DFT results

SCAN gives LiAgS (Cmme) a calculated energy band gap of 2.03 eV.

HSE03 predicts that GeC (Imm2) has a calculated smallest direct gap of 2.193 eV.

PBEsol predicts that BaGa2 (I4_1/amd) (remark: doubtful: the cell is unstable against strain in DFT) has a c11 of 32.41 GPa, a c12 of 60.12 GPa, a c13 of 22.18 GPa, a c33 of 85.24 GPa and a c44 of 17.50 GPa.

r²SCAN+SOC predicts that Hf4SSe5Te2 (Pm) (remark: doubtful: it includes the strain energy of another functional's geometry) has a ΔE_f of -1.25 eV atom⁻¹.

r²SCAN+D4 gives orthorhombic MgSiN2 a calculated energy band gap of 4.83 eV. Measurements on MgSiN2 (Pna21) find a band gap of 5.6 eV (wurtzite-type superstructure, orthorhombic, powder, X-ray absorption and emission spectroscopy).

PET-OMat-S (machine-learned potential) gives CaMgGa3 (I-4m2) a minimum optical phonon frequency ω_min at the Γ point (imaginary modes negative) of 82.99 cm^-1.

r²SCANh gives Cu2HgSnS4 (I-42m) ((001) in-plane biaxial strain of -1.5%) a calculated energy band gap of 0.64 eV. Experimentally, unstrained Cu2HgSnS4 (I-42m) has a band gap of 0.83 eV (powder, UV/Vis/NIR diffuse reflectance).

HSE06 gives ScPd2Sb (I4/mmm) (remark: doubtful: it includes the strain energy of another functional's geometry) a ΔE_f of -1.07 eV atom⁻¹.

PBEsol gives Au2SbAsS4 (P1) a density ρ of 6.144 g/cm^3, an average nearest-neighbor distance of 2.308 angstrom, a unit-cell parameter a of 5.365 angstrom, a b of 6.346 angstrom, a lattice constant c of 6.354 angstrom and a mean Sb–neighbor distance (4 nearest neighbors) of 2.602 angstrom.

r²SCAN+SOC predicts that ordered Mg0.5Zn0.5Zr (P4mm) has a density of states within about 0.2 eV of the Fermi energy of 0.711 states/eV per atom and a mean Fermi velocity ⟨v_F⟩ of 3.538 10⁵ m/s.

SevenNet-0+D3(BJ) (machine-learned potential) predicts that HgZn3Se2Te2 (P3m1) (+1.5% axial strain in the [11-20] direction) has a strain energy per atom of 0.614 meV/atom and a stress along the uniaxial loading direction (positive for tension) of 0.478 GPa.

LDA gives CrB-type YSi (Cmcm) a density of states within about 0.2 eV of the Fermi energy of 0.534 states/eV per atom and a mean Fermi velocity ⟨v_F⟩ of 4.287 10⁵ m/s.